GGA-PBEsol gives a (100)-oriented surface of LaY₂Sc₂ (space group P4/mbm) (thickness t = 9.1 Å) a calculated band-gap energy of 0.00 eV.

TM predicts that a sheet of In₃GaSe₃S (space group Pm) (1-layer) has a calculated band-gap energy of 1.85 eV.

HSE predicts that a (100)-oriented surface of LaCo₂AsN (space group Cmcm) (thickness t = 7.5 Å) has a calculated band-gap energy of 0.00 eV. In experiments on bulk LaCo2AsN (Cmcm), the band gap is 0 eV (metallic, no gap).

HSE predicts that Tl₃SeF (space group P2₁/m) has a calculated band-gap energy of 0.79 eV.